orthorhombic cerium tritelluride (CeTe3) (No. 63) was studied in revPBE+D3 (remark: in its own antiferromagnetic order), where its magnetic moment equals 0.0 μB per atom. orthorhombic dicalcium ferrite (Ca2Fe2O5) (No. 62) was studied in PBE+U, where its spin moment per Fe atom equals 3.79 μB. As measured, it has an ordered moment of 4.5 μB (for Fe, 4.2 K). tetragonal barium titanium oxide was studied in B3LYP, where its enthalpy of formation equals -3.4 eV per atom. As measured, it has a formation enthalpy of -1659.8 kJ/mol (298 K). Within HSE06+D3, tetragonal CoLaGe3 (No. 107) is found to have an enthalpy of formation of -0.6 eV per atom. Within RPBE, hexagonal Re2C (No. 194) is found to have an a of 2.868 Å and a cell length c of 9.929 Å. Experimentally, it has a = 2.842, c = 9.858 Å (powder XRD). chalcopyrite cadmium silicon arsenide (structure relaxed at the r²SCAN level) was studied in PBEsol (remark: on the structure from r²SCAN), where its optical permittivity ε_opt equals 14.0. In the lab, it shows an electronic permittivity of 11.6 (in the basal plane). olivine-type cadmium orthogermanate was studied in revPBE+D3, where its a equals 11.247 Å, its lattice parameter b equals 6.646 Å and its cell length c equals 5.260 Å. When Cd2GeO4 (Pnma) is measured, a = 11.12, b = 6.57, c = 5.19 Å (diffraction, on the paper's own axes). Within r2SCAN+D3, orthorhombic Re3B (No. 63) is found to have an enthalpy of formation of -0.2 eV per atom. CeRhIn5 (P4/mmm) was studied in optB88-vdW, where its a equals 4.705 Å and its cell length c equals 7.574 Å. Measurements on CeRhIn5 (P4/mmm) find a = 4.652, c = 7.544 Å (single crystal, single-crystal X-ray diffraction). NaBa4Sb3O12 (Im-3m) was studied in r2SCAN+rVV10, where its V/N equals 14 Å3/atom. Experiment gives NaBa4Sb3O12 (Im-3m) a volume of 14.18 Å³/atom (298 K, diffraction). rutile MnF2 (P42/mnm) was studied in B3LYP, where its V/N equals 13 Å3/atom. Experiment gives it a volume of 13.11 Å³/atom (diffraction). red bronze Mo3KO9 (No. 12) was studied in r2SCAN+D4, where its magnetic moment equals 0.0 μB per atom. rock salt hafnium mononitride was studied in vdW-DF3-opt2, where its K_0 equals 285 GPa. Experimentally, it has a bulk modulus of 306 GPa (rock salt). Within PBE, MgO (Fm-3m) is found to have a longitudinal sound speed of 9.38 km s⁻¹, a transverse sound speed c_T of 5.81 km s⁻¹ and a Θ_D of 892 K. Measurements on it find a longitudinal speed of sound of 9.709 km/s (rock salt, 293 K, Hill average of single-crystal constants, resonance), a transverse speed of sound of 5.997 km/s (periclase, polycrystal, 298 K, ultrasonic interferometry) and a Debye temperature of 942 K (298 K, from elastic constants, sound velocities). HfB2O5 (P21/c) was studied in SCAN, where its V/N equals 8 Å3/atom. Within HSE06, monoclinic gallium(III) bromide (GaBr3) (No. 14) is found to have a V/N of 43 Å3/atom. When it is measured, the volume is 32.76 Å³/atom (diffraction).